Compound & Space group & Case & expt. & Functional & Remark & Volume [Å³/atom] \\
\hline
monoclinic C₆H₁₄N₈NiO₂ & P2₁/c, #14 & at 2 GPa & C6H14N8NiO2 (P21/c) at ambient pressure: volume 8.97 Å³/atom (100 K, diffraction) & rVV10 & - & 8 \\
tetragonal SrZnIn₃ & I4mm, #107 & - & - & SevenNet-0 (machine-learned potential) & - & 27 \\
L21 MnCo₂Ge & - & - & - & r²SCAN-L & - & 12 \\
trigonal Hf₃B₂N & P-3m1, #164 & -2.4% uniaxial strain along [0001] & - & PET-OMat-S (machine-learned potential) & - & 13 \\
SO3 & P-421c & at 4 GPa & SO3 (Pna21) at ambient pressure: volume 14.49 Å³/atom (diffraction) & rev-vdW-DF2 & - & 12 \\
AsOF & P41212 & - & - & PBEsol & - & 14 \\
triclinic C₁₂H₇NO₃ & P-1, #2 & at 1 GPa & C12H7NO3 (P-1) at ambient pressure: volume 10.20 Å³/atom (293 K, diffraction) & r²SCAN+D3(BJ) & - & 9 \\
CoCuBi3 & P63mc & - & - & PBEsol & - & 22 \\
monoclinic WMoP₂As₂ & Cm, #8 & +2.25% biaxial strain in the (010) plane & - & PET-OMat-S (machine-learned potential) & - & 16 \\
Ca8Ni3Pt & Pm & - & - & PBEsol & - & 28 \\
AgGaP2Se6 & P-31c & +0.5% biaxial strain in the (0001) plane & unstrained AgGaP2Se6 (P-31c): volume 23.44 Å³/atom (diffraction) & rev-vdW-DF2 & - & 24 \\
orthorhombic ordered NbSe₀.₅S₀.₅ & Fmm2, #42 & - & - & SevenNet-l3i5 (machine-learned potential) & - & 17 \\
Mg2Zn3S5 & Imm2 & +0.5% uniaxial strain along [010] & - & MACE-MPA-0 (machine-learned potential) & - & 21 \\
defect chalcopyrite cadmium aluminum selenide & I-4, #82 & +1.6% biaxial strain in the (001) plane & unstrained CdAl2Se4 (I-4): volume 25.20 Å³/atom (diffraction) & SevenNet-0+D3(BJ) (machine-learned potential) & - & 26 \\
tetragonal TaMoCo₅Ru & P4/mmm, #123 & - & - & r²SCAN+rVV10 & - & 12 \\
BaLa2O4 & Cmcm & +1.5% uniaxial strain along [100] & - & PET-MAD-S 1.6 (machine-learned potential) & - & 18 \\
antiperovskite Ba3SnO & Pm-3m & at 6 GPa & Ba3SnO (Pm-3m) at ambient pressure: volume 32.34 Å³/atom (diffraction) & r²SCAN+SOC & - & 29 \\
trigonal Co₆NiTa₂V₂ & P3m1, #156 & - & - & MACE-MPA-0 (machine-learned potential) & - & 13 \\
trigonal NbSn₂S₅Se & P3m1, #156 & - & - & r²SCAN+rVV10 & - & 22 \\
trigonal HfRh₂P₂ & P-3m1, #164 & - & - & rMS-RPBEl & - & 15 \\
monoclinic In₃Al₂PSb₄ & C2, #5 & -3% biaxial strain in the (001) plane & - & PET-OMAD-S (machine-learned potential) & - & 29 \\
trigonal LiRhSe₂ & P-3m1, #164 & at 4 GPa & - & r²SCAN & - & 17 \\
rhombohedral ScInGaAlSe₆ & R3, #146 & - & - & HSE06 & - & 24 \\
rhombohedral ordered Cd₀.₇₅Zn₀.₂₅S & R-3m, #166 & at 4 GPa & - & PBEsol & - & 18 \\
C6H9N3S2 & P21 & -3% biaxial strain in the (001) plane & - & HSE06+D3(BJ) & doubtful: the cell isn't fully relaxed & 11 \\
tetragonal Ti₅Co₄Ag & P4/mmm, #123 & +1.5% uniaxial strain along [110] & - & PET-OMat-S (machine-learned potential) & - & 14 \\
rhombohedral Au₂RuBr₆ & R-3, #148 & - & - & optPBE-vdW & - & 27 \\
Cr2B & I4/mcm & +2% biaxial strain in the (001) plane & unstrained Cr2B (I4/mcm): volume 9.67 Å³/atom (diffraction) & HSE06 & - & 9 \\
rhombohedral La₄Ag₂CdGa & R-3m, #166 & - & - & PET-OMat-S (machine-learned potential) & - & 28 \\
C9H3Cl2NO2S & C2/c & at 4.5 GPa & C9H3Cl2NO2S (C2/c) at ambient pressure: volume 13.11 Å³/atom (120 K, diffraction) & PET-OMAD-S+D3(BJ) (machine-learned potential) & - & 10 \\
AuInGeS4 & I-4 & - & - & WC & - & 23 \\
rhombohedral ZnTlN₃O₆ & R3, #146 & - & - & r²SCAN & - & 12 \\